Q: What does r2SCAN give for SrCuGe3 (I4mm)?
A: The width of the hyperbolic range of photon energy is 0.00 eV, the chroma C* is 5, the lightness L* is 78, the redness a* is 5, the yellowness b* is -2 and the least plasma energy over polarisations is 2.29 eV.

Task: estimate the HSE06 result for layered perovskite LaLiO4Ti.
Answer: volume 12 Å³ per atom
When it is measured, the volume is 12.28 Å³/atom (diffraction).

Task: estimate the HSE06, on the structure from r²SCANh result for Al2GaSb3 (#9).
Answer: electronic permittivity in HSE06 11.02

Task: estimate the PBEsol, with the gap widened to HSE06's result for MgCd3Se4 (P-43m).
Answer: electronic permittivity with the gap widened to HSE06's 5.7 and static permittivity with the gap widened to HSE06's 9.0

Task: estimate the r2SCAN result for N2RuSr2 (#139).
Answer: formation energy -0.6 eV per atom

Task: estimate the HSE06 result for ordered Cd0.5Zn0.5Te (#115).
Answer: computed least direct gap 1.82 eV and computed band gap with spin-orbit coupling 1.52 eV

Q: What does r2SCAN give for In3Nb13 (#202)?
A: The shear modulus is 63 GPa and the Young's modulus is 168 GPa.

Task: estimate the r2SCAN result for TmZrN2 (R-3m).
Answer: volume 13 Å³ per atom

Q: What does r2SCAN give for the (210) surface of In5Li2 (#127)?
A: The surface energy is 0.5 J/m².

Q: What does r2SCAN give for ordered BeGe0.5Si0.5As2 (#82)?
A: The density is 4.49 g/cm³, the energy above competing phases is 0 meV/atom and the cohesive energy is 3.72 eV/atom.

Task: estimate the r2SCAN result for N4Ti4W (#87).
Answer: volume 10 Å³ per atom

Task: estimate the r2SCAN result for Cd3NpO6 (#148).
Answer: density 7.75 g/cm³, energy above competing phases 0 meV/atom and cohesive energy 4.45 eV/atom

Task: estimate the r²SCAN0 result for Ba2LaTaO6 (C2/m).
Answer: magnetic moment 0.0 μB per atom

Task: estimate the r²SCAN, harmonic result for ilmenite-type CuO3V (#148) (element: Cu).
Answer: lowest optical phonon at Γ (negative if imaginary) by r2SCAN 122 cm⁻¹, highest phonon at Γ without the LO shift by r2SCAN 711 cm⁻¹, lowest phonon among the waves that double the cell (negative if imaginary) by r2SCAN 51 cm⁻¹, most imaginary phonon (negative, or 0 if there is none) by r2SCAN 0 cm⁻¹, top of the phonon spectrum by r2SCAN 733 cm⁻¹ and mean phonon frequency by r2SCAN 353 cm⁻¹

Task: estimate the r2SCAN result for the (210) surface of BIr3Sc (#221).
Answer: work function 4.5 eV

Task: estimate the r2SCAN result for Hf4SiN2 (Cmcm).
Answer: magnetic moment 0.0 μB per atom

Q: What does r2SCAN give for the (100) surface of NdMoO4Br (P-1) (remark: 4f levels left out)?
A: The ionization energy is 8.0 eV.

Q: What does Meep, on r²SCAN+U with the gap of HSE06 give for orthorhombic La2CoO4 (Cmce)?
A: The wire-grid extinction ratio at 365 nm is 0.2 dB and the wire-grid transmittance at 365 nm is 96 %.

Task: estimate the r2SCAN result for B (Pnnm).
Answer: density 2.57 g/cm³, energy above competing phases 29 meV/atom and cohesive energy 6.16 eV/atom
As measured, B (Pnnm) has a density of 2.52 g/cm³ (γ (orthorhombic)). As measured, B (phase not stated) has a cohesive energy of 565 kJ/mol, or 5.86 eV per atom (enthalpy of atomization).

Q: What does r2SCAN give for the (001) surface of Zr5N2 (C2/c)?
A: The work function is 2.8 eV.

Task: estimate the r²SCAN+rVV10 result for AgGaS4Zn2 (#121).
Answer: magnetic moment 0.0 μB per atom

Q: What does PBEsol give for La7Rh3 (P63mc)?
A: The density is 7.65 g/cm³, the energy above competing phases is -21 meV/atom and the states at Fermi level is 1.09 per eV per atom.

Task: estimate the PBEsol result for GeSeTh (#139).
Answer: logarithmic mean energy of the phonons that couple 9.9 meV, London penetration depth without defects 59 nm, coherence length without defects 1684 nm, spread of the superconducting gap over the Fermi surface 156 % and product of λ and the phonons' mean square energy 69 meV²

Task: estimate the r²SCAN+rVV10 result for the (010) surface of O10Si3SrY2 (#2).
Answer: ionization energy 6.1 eV